La₃O (space group P6₃22, hexagonal) / HSE06 / lowest zone-center optical phonon frequency (negative if imaginary): 50.48 cm-1
BeAg₂SnTe₃S (space group P1, triclinic) / r2SCANh / strong-absorption onset (α = 10 μm⁻¹): 1.994 eV / reflectivity R(λ = 589 nm): 37.94 % / real refractive index (589 nm): 4.013 / 589 nm extinction coefficient: 0.859 / real refractive index (193 nm): 2.018 / 193 nm extinction coefficient: 2.121
Cu₂HgSiTe₃S (space group Pc, monoclinic) / HSE06 / Hg-site bond length averaged over the 4 nearest neighbours: 2.840 angstrom
Ag2CuAu9 (space group C2/m) / HSE06 / calculated Eg: 0.00 eV
PbSi₆CGe₆ (space group Cm, monoclinic), +0.5% biaxial strain parallel to (001) / r2SCAN / lattice parameter along the a axis: 16.88 angstrom / b lattice parameter: 3.863 angstrom / c: 9.520 angstrom / ρ: 4.761 g/cm^3 / average nearest-neighbour interatomic distance: 2.292 angstrom / shortest Si–neighbor distance in the first coordination shell: 1.938 angstrom
TaNbN2 (space group P-3m1) / PBEsol / near-Fermi-level density of states (DOS, window half-width ≈ 0.4 eV): 0.269 states/eV per atom
Cd₃Be₅S₄Se₄ (space group P3m1, trigonal) / r2SCAN / formation enthalpy: -0.83 eV/atom
HT-CuCN (space group R3m), on the lattice of AgCN / HSE06+D3 (remark: doubtful: it relaxed to a cell whose proportions differ from the given one's by over 8%) / calculated Eg^dir: 4.691 eV / hole effective mass (harmonic mean over directions): 2.963 m_e / isotropic shear modulus μ (Hill approximation): 9.55 GPa / aggregate Young's modulus Y (VRH): 20.48 GPa / stiffness matrix element C11: 5.78 GPa / stiffness matrix element C12: 1.75 GPa
Al₃GaO₄ (space group C2, monoclinic) / HSE06 / calculated Eg^dir: 3.704 eV / median energy of optical excitations: 8.540 eV
La2Pd4GaAl3 (space group P-4m2), -1.2% uniaxial strain along [001] / HSE06 / near-Fermi-level density of states (DOS, window half-width ≈ 0.2 eV): 0.456 states/eV per atom / strain-induced change in total energy: 0.582 meV atom⁻¹ / uniaxial stress (tension positive): -1.005 GPa
Cd2FeHgTe4 (space group Pmm2), +1.5% uniaxial strain along [010] / HISS / calculated Eg: 1.80 eV
CuInSe₂ (space group R-3m, rhombohedral) / PET-OMat-S (machine-learned potential) / average volume per atom: 20.7 Å3/atom; vs measured: CuInSe2 (I-42d): volume = 24.24 Å³/atom (diffraction)